Computed values

Ba3Zr2Te7 (space group #139) by MACE-MPA-0 (machine-learned potential) → softest optical mode frequency at q = 0 (negative if unstable) -38.87 cm-1
Sr3VMnO8 (space group #160), biaxial ε∥ = +1%, (0001) plane by LDA+U → average electron effective mass 1.72 mₑ
Mg2CdPAs (space group #156), biaxial ε∥ = -1.2%, (0001) plane by SevenNet-l3i5 (machine-learned potential) → energy relative to the unstrained structure 2.074 meV per atom, average in-plane normal stress (+ tensile, − compressive) -1.335 GPa
IrCo3 (space group R-3m) by PW91 → density of states N(E) averaged over approximately EF ± 0.2 eV 1.344 states/eV per atom, ⟨vF⟩ 2.771 10⁵ m/s, degree of spin polarisation around EF -35.23 %, maximum spin magnetic moment on a single atom 1.785 μB
Sn7C (space group Amm2) by DFT-r2SCAN → density of states N(E) averaged over approximately EF ± 0.2 eV 0.260 states/eV per atom
Zr3Si3N8 (space group P-6), +1.6% biaxial strain in the (0001) plane by HSE06@PBE → calculated minimum direct energy gap 3.319 eV
NbP (space group I41md), -1.5% uniaxial strain along [001] by PET-MAD-S 1.6 (machine-learned potential) (remark: without LO-TO splitting) → ω_max(Γ) 362 cm-1 [experiment: unstrained NbP (I41md): highest zone-centre phonon = 391 cm⁻¹ (single crystal, Raman at room temperature)]
Ba7Co4Ge9 (space group #42) by DFT-PBE → average volume per atom 27.6 A^3/atom
Ru4Co (space group #166) by DFT-PBEsol → density of states N(E) averaged over approximately EF ± 0.2 eV 1.300 states/eV per atom, degree of spin polarisation around EF -6.22 %, maximum spin magnetic moment on a single atom 1.394 μB
body-centered cubic tantalum by vdW-DF-cx → density of states N(E) averaged over approximately EF ± 0.2 eV 1.314 states/eV per atom, ⟨vF⟩ 6.095 10⁵ m/s
MoFeAl6 (space group C2/m), -1.2% biaxial strain in the (100) plane by DFT (LDA) → density of states N(E) averaged over approximately EF ± 0.2 eV 0.524 states/eV per atom, energy relative to the unstrained structure 3.952 meV per atom, average in-plane normal stress (+ tensile, − compressive) -3.942 GPa
MgZnSi2O6 (space group Cm) by MACE-MPA-0 (machine-learned potential) (remark: without LO-TO splitting) → ω_max(Γ) 976 cm-1